Calculated properties

Compound, Space group, System, Functional, Remark, Result, measured
MoNb2WSe8, "Pmm2, orthorhombic", -, rVV10, -, density of states within about 0.4 eV of the Fermi level 0.567 states/eV per atom; shear modulus (Hill average) 25.68 GPa; Young's modulus (Hill average) 65.39 GPa; Poisson's ratio (Hill average) 0.273, -
barium chromate(V) (Ba3Cr2O8), "R-3m, rhombohedral", -, DFT-LDA, -, magnetic moment 0.15 μB/atom, -
Ca2ZrO2Se2, "I4/mmm, tetragonal", -, r²SCAN, -, electron effective mass 0.70 m_e, -
CoNiCu3, "Fmm2, orthorhombic", I4mm ordering, r²SCAN, -, volume 11.1 Å³/atom, -
silver gallium ditelluride (AgGaTe2), "Amm2, orthorhombic", uniaxial [010] strain of -1.6%, PET-MAD-S 1.6 (machine-learned potential), -, volume 31.2 Å³/atom, unstrained AgGaTe2 (I-42d): volume = 29.51 Å³/atom (diffraction)
copper manganese tin sulfide (Cu2MnSnS4), "Fmm2, orthorhombic", -, SevenNet-0+D3(BJ) (machine-learned potential), -, bulk modulus 63 GPa, -
Co2O3, Ia-3, on the lattice of Mn2O3, r²SCAN, without LO-TO splitting, highest zone-center phonon 553 cm-1, -
ordered Si0.5Sn0.5, "Cm, monoclinic", -1% biaxial strain parallel to (001), DFT-LDA, -, volume 27.6 Å³/atom, -
ordered Sr0.75Ca0.25Se, "Pm-3m, cubic", -, BLYP, -, calculated smallest direct gap 2.390 eV, -
Sn8Si7C, "R3m, rhombohedral", at 4 GPa, HSE, -, calculated band gap 0.00 eV, -
LaTiNO2, "I212121, orthorhombic", +3% biaxial strain parallel to (001), PET-MAD-S 1.6 (machine-learned potential), -, "energy relative to the unstrained cell 23.88 meV/atom; mean in-plane stress, positive in tension 9.898 GPa", -
B2NSb, -, sheet, LAK, -, electron affinity 4.24 eV, -
Sc3Ru2Ga, "P4/mmm, tetragonal", -, r2SCAN+D3(BJ)-ATM, -, volume 17.0 Å³/atom, -
FeCo3, "Pmmn, orthorhombic", -, PET-OMat-S (machine-learned potential), -, formation energy 0.02 eV/atom, -
TaF3Br, "C2/m, monoclinic", -, HSE06+D3(BJ), doubtful, electron effective mass 4.32 m_e, -
Mn4NiC2As, "P-6m2, hexagonal", -0.8% biaxial strain parallel to (11-20), HISS, -, magnetic moment 1.51 μB/atom, -
rhombohedral bismuth iron oxide, "R3c, rhombohedral", [1-100]–[11-20] shear strain: +3.6%, r2SCAN+rVV10, -, magnetic moment 0.00 μB/atom, "BiFeO3 (perovskite): saturation moment per atom = 0.01 μB (in a saturating field, 5 K, weak ferromagnetism of canted antiferromagnet, epitaxial film, SQUID magnetometry)"
Ta4V5, "P-3m1, trigonal", at the lattice parameters of Ta4Nb5, r²SCAN, -, magnetic moment 0.81 μB/atom, -
copper germanium telluride (Cu2GeTe3), "Imm2, orthorhombic", "+1% strain along the [001] axis, no transverse cell relaxation", r²SCAN, -, mean distance to the nearest neighbour 2.575 Å; shortest distance from Ge to its first shell of neighbours 2.621 Å; longest distance from Ge to its first shell of neighbours 2.721 Å, -
Co5Al, P-62m, +1% biaxial strain in the (0001) plane, GGA-PBEsol, -, calculated band gap 0.00 eV, -
Hg3Zn3Se4Te2, P3m1, +1% biaxial strain in the (0001) plane, GGA-PBEsol, -, volume 27.6 Å³/atom, -
NbSi3C4, "R3m, rhombohedral", -, SevenNet-l3i5 (machine-learned potential), without LO-TO splitting, highest zone-center phonon 806 cm-1, -
ordered ZrS1.5Se0.5, "Fmm2, orthorhombic", -, rVV10, -, lattice constant a 6.253 Å; lattice constant b 9.365 Å; lattice constant c 8.009 Å; density 5.064 g/cm³; mean distance to the nearest neighbour 2.561 Å; shortest distance from Se to its first shell of neighbours 2.398 Å, -
ZrRuSi, "Pnma, orthorhombic", -, r²SCAN, -, formation energy -0.99 eV/atom, -